crystal, space group, method, result, experimental value
orthorhombic ThTe3, "Cmcm, no. 63", r²SCAN+rVV10, in-plane electron mass 0.22 m_e; m*_DOS (electrons) 1.5 m_e; effective density of states in the conduction band at 300 K 4.6e+19 cm⁻³; CB1–CB2 separation 0.23 eV; hole effective mass 1.3 m_e; in-plane hole effective mass 1.1 m_e, -
trigonal CoMgIO6, "P312, no. 149", r²SCAN, in-plane (ab) hole effective mass 5.6 m_e; hole mass parallel to the c-axis 3.2 m_e, -
Sr2P2S6, P21/c, r²SCAN, C11 43.4 GPa; C12 22.0 GPa; C13 25.0 GPa; C22 47.5 GPa; C23 25.9 GPa; C33 53.8 GPa, -
Hf3Fe2Pd, P4/mmm, r²SCAN, absolute local spin moment on Fe including SOC 1.53 Bohr magnetons; total m_s (with SOC) 1.53 μB per formula unit, -
orthorhombic AlScMgO4, "Imma, no. 74", r²SCAN, bandgap pressure coefficient α_P 17.7 meV/GPa; calculated dE_g/d ln V -3.32 eV; calculated change in the smallest direct energy gap per unit volumetric strain -3.32 eV; bulk modulus B 187 GPa, "AlScMgO4 (rhombohedral YbFe2O4-type layered, R-3m): bulk modulus = 143 GPa (300 K, high-pressure synchrotron powder XRD)"
Pd8Al2Ge, C2/m, r²SCAN, unscreened free-electron (Drude) plasma energy 4.69 eV; minimum unscreened plasma energy over polarizations 4.37 eV; localized surface plasmon resonance quality factor −ε_1/ε_2 at 633 nm 0.32; solar energy absorption of an opaque layer 37 %; T_vis of a 10 nm film 29 %; hyperbolic spectral bandwidth Δ(ħω) 0.00 eV, -
monoclinic Sr2V2O13Se3, "P21/c, no. 14", r²SCAN, m*_DOS (electrons) 9.8 m_e; effective density of states in the conduction band at 300 K 7.7e+20 cm⁻³; CB1–CB2 separation 0.00 eV; hole effective mass 26 m_e; effective hole mass for density of states calculations 14 m_e; effective density of states in the valence band at 300 K 1.4e+21 cm⁻³, -
tetragonal SnAu7Ca2, "P-4m2, no. 115", r²SCAN, worst-axis ρ_0λ 19.7 ×10⁻¹⁶ Ω m², -